DFT results

Task: estimate the GGA-PBEsol result for monoclinic La2ZnIrO6 (P2_1/c) (at p = 2.5 GPa).
Answer: volume 12 Å³ per atom

Q: What does GGA-PBEsol give for rhombohedral Ca2RuAgO6 (R3)?
A: The volume is 12 Å³ per atom.

Task: estimate the PET-OMat-S (machine-learned potential) result for orthorhombic Co2Pt2Fe (Imm2).
Answer: volume 13 Å³ per atom

Q: What does r²SCAN give for monoclinic Mg2CdZnS4 (Cm) (atomic ordering with R3m symmetry)?
A: The volume is 22 Å³ per atom.

Task: estimate the SevenNet-0 (machine-learned potential) result for hexagonal Ti3Co3GeSi2 (P-6) (-1.5% uniaxial deformation along [0001]).
Answer: volume 13 Å³ per atom

Q: What does r²SCAN give for rhombohedral InGa6As7 (R3m) (under biaxial strain of -0.8% in the (0001) plane)?
A: The volume is 23 Å³ per atom.

Q: What does r²SCAN give for tetragonal Tl3NbO4 (I-42m)?
A: The volume is 23 Å³ per atom.

Experimentally, Cu2ZnGeSe4 (I-42m) has a volume of 21.73 Å³/atom (diffraction).
Task: estimate the DFT-LDA result for wurtz-stannite copper zinc germanium selenide.
Answer: volume 21 Å³ per atom

Task: estimate the r²SCAN result for TaRu4Al3 (Cmmm).
Answer: volume 14 Å³ per atom

In the lab, C12H12S4 (P21/c) at ambient pressure shows a volume of 10.66 Å³/atom (296 K, diffraction).
Q: What does DFT-LDA give for monoclinic C12H12S4 (P2_1/c) (at p = 2 GPa)?
A: The volume is 8 Å³ per atom.

Task: estimate the GGA-PBEsol result for triclinic BeAg2SiS4 (P1).
Answer: volume 19 Å³ per atom

Q: What does PET-MAD-S 1.6 (machine-learned potential) give for trigonal Sr3Mg2Ag2P4 (P-3m1)?
A: The volume is 23 Å³ per atom.

Q: What does HSE give for tetragonal Al7PSb6 (I-4m2)?
A: The volume is 28 Å³ per atom.

In experiments on CuCN2 (Cmcm), the volume is 10.86 Å³/atom (diffraction).
Q: What does HSE give for hexagonal copper carbodiimide (CuCN2) (P6_3/mmc)?
A: The volume is 10 Å³ per atom.

Q: What does PET-OMAD-S (machine-learned potential) give for rhombohedral scandium trihydride (ScH3) (R-3c) (at p = 10 GPa)?
A: The volume is 8 Å³ per atom.

Q: What does r²SCAN give for hexagonal Nb4Ga3 (P6/mmm) (+0.5% uniaxial deformation along [1-100])?
A: The volume is 16 Å³ per atom.

Q: What does GGA-PBEsol give for monoclinic Ag3Au3In2 (C2) (under biaxial strain of +2% in the (001) plane)?
A: The volume is 18 Å³ per atom.

Measurements on SO2 (Aea2) find a volume of 18.45 Å³/atom (143 K, diffraction).
Q: What does r²SCAN+rVV10 give for tetragonal sulfur dioxide (SO2) (P4_2/mnm)?
A: The volume is 10 Å³ per atom.

Q: What does MACE-MPA-0 (machine-learned potential) give for Ba2FeNbO6 (Fm-3m)?
A: The volume is 14 Å³ per atom.

Task: estimate the GGA-PBEsol result for cubic Ta6PtAl (Pm-3).
Answer: volume 17 Å³ per atom

Task: estimate the DFT-LDA result for KLiNb2Se6 (R3).
Answer: volume 27 Å³ per atom

In experiments on CClN (Pmmn) at ambient pressure, the volume is 21.63 Å³/atom (diffraction).
Task: estimate the PET-OMAD-S+D3(BJ) (machine-learned potential) result for tetragonal CClN (I4mm) (at p = 2 GPa).
Answer: volume 19 Å³ per atom

Q: What does GGA-PBEsol give for monoclinic VWO5 (Cm)?
A: The volume is 13 Å³ per atom.

Q: What does r²SCAN give for monoclinic SrPb2SnTe3S (Pm) (+2% uniaxial deformation along [100])?
A: The volume is 34 Å³ per atom.

Q: What does GGA-PBEsol give for cubic RhNiZnGa (F-43m) (under biaxial strain of +3.6% in the (110) plane)?
A: The volume is 13 Å³ per atom.

When Ba2CdAs2 (Cmc21) is measured, the volume is 32.18 Å³/atom (150 K, diffraction).
Q: What does GGA-PBEsol give for orthorhombic Ba2CdAs2 (Ibam)?
A: The volume is 32 Å³ per atom.

Q: What does rev-vdW-DF2 give for monoclinic Ta4Te7S (Pm) (under biaxial strain of +4.5% in the (001) plane) (remark: doubtful: this method may have relaxed the cell to another structure than the given one)?
A: The volume is 27 Å³ per atom.

Q: What does MACE-MPA-0 (machine-learned potential) give for orthorhombic TaNiB (Cmcm) (at p = 2 GPa)?
A: The volume is 11 Å³ per atom.

Task: estimate the PET-OMat-S (machine-learned potential) result for monoclinic Y2Co2CIn2 (C2/m) (at p = 10 GPa).
Answer: volume 17 Å³ per atom

Q: What does HSE give for chalcopyrite CuBSe2 (I-42d)?
A: The volume is 17 Å³ per atom.

Task: estimate the PET-MAD-S 1.6 (machine-learned potential) result for monoclinic Zr4Te5S (C2/m).
Answer: volume 27 Å³ per atom

Task: estimate the r²SCAN result for SrCr4Se8 (R-3m) (spins alternating (10-10) planes).
Answer: volume 25 Å³ per atom